Calculated properties

PBE0@PBE predicts that a sheet of 3R-MoS2 (space group R3m) (3 layers) has a calculated VBM–CBM gap of 2.17 eV.

When bulk Ti (P63/mmc) is measured, the band gap is 0 eV (a metal, no gap). r²SCAN gives a (11-20)-oriented hexagonal close-packed titanium surface (10.3 Å thick) a calculated VBM–CBM gap of 0.00 eV.

PBE0@PBE predicts that the (100) surface of cristobalite-type BAsO4 (space group I-4) (6.9 Å film) has a calculated VBM–CBM gap of 6.27 eV.

PBE gives BaPbTi2O6 (space group I4mm) a calculated VBM–CBM gap of 2.12 eV.

When bulk Sb2Se3 (orthorhombic, Pnma) is measured, the band gap is 1.2 eV. HSE06@PBE predicts that a two-dimensional crystal of diantimony triselenide (space group Pnma) (1L) has a calculated VBM–CBM gap of 1.33 eV.

LDA gives a (001)-oriented strontium pernitride surface (space group I4/mmm) (12.6 Å thick) a calculated VBM–CBM gap of 0.00 eV.

Measurements on AlP (F-43m) find a band gap of 2.45 eV (300 K, indirect). GW (G0W0@PBE) gives zinc-blende AlP (space group F-43m) a calculated VBM–CBM gap of 2.29 eV.

HSE06@PBE predicts that a sheet of Hf2ZrSe3S3 has a calculated VBM–CBM gap of 1.64 eV.

HSE06@PBE predicts that a (010)-oriented RbAuBr3 surface (space group C2/m) (7.5 Å thick) has a calculated VBM–CBM gap of 2.20 eV.

PBEsol gives a (010)-oriented Cd2ZnSeTe2 surface (space group Imm2) (8.7 Å thick) a calculated VBM–CBM gap of 1.18 eV.

In the lab, bulk La2S3 (phase not stated) shows a band gap of 2.8 eV. revPBE+D3 predicts that a (010)-oriented α-dilanthanum trisulfide surface (6.1 Å thick) has a calculated VBM–CBM gap of 1.76 eV.

PBEsol predicts that a (100)-oriented ordered Al0.2Sc0.8N surface (space group I4/m) (3.5 Å thick) has a calculated VBM–CBM gap of 1.46 eV.

r2SCAN+D3(BJ) predicts that HfPtSe3Te (space group Pm) has a calculated VBM–CBM gap of 0.00 eV.

In the lab, Hf0.5Ti0.5O2 (orthorhombic, Pbcn) shows an optical gap of 3.42 eV (nanostructure, nanocrystalline sputtered film, allowed indirect transition, optical transmission). HSEsol predicts that ordered Hf0.5Ti0.5O2 (space group P2/c) has a calculated VBM–CBM gap of 4.43 eV.

HSE06@PBE gives a (001)-oriented Pb2P2S7 surface (space group C2) (7.3 Å thick) a calculated VBM–CBM gap of 2.98 eV.

LDA gives a two-dimensional crystal of LiTa2S4 (space group P-3m1) (2-layer-thick film) a calculated VBM–CBM gap of 0.00 eV.

In experiments on BeSe (F-43m), the band gap is 4.2 eV. PBE0@PBE predicts that zincblende beryllium selenide (space group F-43m) has a calculated VBM–CBM gap of 4.11 eV.

HSE06 predicts that ScAlN2 (space group P4/mmm) has a calculated VBM–CBM gap of 1.76 eV.

PBEsol predicts that YPtCd (space group I4mm) has a calculated VBM–CBM gap of 0.00 eV.

When InP3O9 (phase not stated) is measured, the band gap is 5.6 eV. HSE06@PBE predicts that indium metaphosphate (space group Cc) has a calculated VBM–CBM gap of 6.27 eV.

r²SCAN gives a sheet of Pt3Se5S a calculated VBM–CBM gap of 1.73 eV.

HSE06 gives ScInGe2O7 (space group C2) a calculated VBM–CBM gap of 4.46 eV.

HSE06@PBE predicts that bismuth oxyselenide (space group I4/mmm) has a calculated VBM–CBM gap of 1.24 eV.

LDA gives lead sulphite (space group P2_1/m) a calculated VBM–CBM gap of 3.36 eV.

As measured, bulk Fe (Im-3m) has a band gap of 0 eV (a metal, no gap). RPBE gives a (001)-oriented bcc elemental iron surface (space group Im-3m) (5.7 Å thick) a calculated VBM–CBM gap of 0.00 eV.

PW91 gives a (100)-oriented Co6Pd surface (space group C2/m) (11.7 Å thick) a calculated VBM–CBM gap of 0.00 eV.

WC predicts that a two-dimensional crystal of Pb2SO has a calculated VBM–CBM gap of 1.29 eV.

HSE06@PBE predicts that a (001)-oriented ZnSn2O5 surface (space group Cmcm) (15.6 Å thick) has a calculated VBM–CBM gap of 2.21 eV.

PBE predicts that indium pyrosilicate (space group C2/m) has a calculated VBM–CBM gap of 2.92 eV.

Experimentally, PtS2 (1T layered, P-3m1) has a band gap of 1.03 eV (few layers, film, 3.8 nm, 77 K, STS). PBE+D3(BJ) predicts that a two-dimensional crystal of platinum disulphide (space group P-3m1) (2-layer-thick film) has a calculated VBM–CBM gap of 0.80 eV.

HSE06@PBE gives NaYSe2 (space group R-3m) a calculated VBM–CBM gap of 2.83 eV.

Measurements on Sb2Te3 (phase not stated) find a band gap of 0.3 eV (approximate value, p-type). PBE+D3(BJ) predicts that a sheet of Sb2Te3 (space group Pnma) (2 layers) has a calculated VBM–CBM gap of 0.52 eV.